DFT results

compound, space group, measured, method, atomic volume [Å³ per atom]
NbPd12Zn3, P4/mmm, -, r²SCAN, 15
Mn2GeC, P63/mmc, -, r²SCAN, 11
Cu3ZnCr4O12, Im-3, -, r2SCAN+U, 9
Sr2Pd5Zn5, Pmmm, -, r²SCAN, 18
Sr6InSi2, Immm, -, r²SCAN, 37
MgAg6Ga, P-1, -, r²SCAN, 18
Ba2Ca2Ni3C5, C2/m, -, r²SCAN, 18
Ce2ONS, P3m1, -, r²SCAN, 18
Dy2(SO3)2(SO4)·2H2O, C2/c, "volume = 11.86 Å³/atom (296 K, diffraction)", r²SCAN, 12
Ti2NbRh5, Pbam, -, r²SCAN, 15
Ti3CoPd2, P4/mmm, -, r²SCAN, 15
Sr3Co2Ge7, Cmmm, -, r²SCAN, 20
Mo3Al2Ge4, C2, -, r²SCAN, 15
CrPSe3S, C2/m, -, r2SCAN+rVV10, 22
SrAg3Au, Cmcm, -, r²SCAN, 23
Nb6RuIr5, C2/m, -, r²SCAN, 16
Nb2CuP, P21/m, -, r²SCAN, 15
CaLa2Pt4Ge3, P-4m2, -, r²SCAN, 21
ordered Pt3In0.75Al0.25, P4/mmm, -, r²SCAN, 16
Ba2Cu2SbO6, C2/m, -, r2SCAN+U, 15
C2H2KN5O2, P21/c, "volume = 12.62 Å³/atom (293 K, diffraction)", r2SCAN+rVV10, 12
Ta4MnGe, P4/mcc, -, r²SCAN, 17
C14H10N4O6, P21/c, -, r2SCAN+rVV10, 10
SrSiO3, R-3c, "SrSiO3 (C2/c): volume = 14.92 Å³/atom (293 K, diffraction)", r²SCAN, 15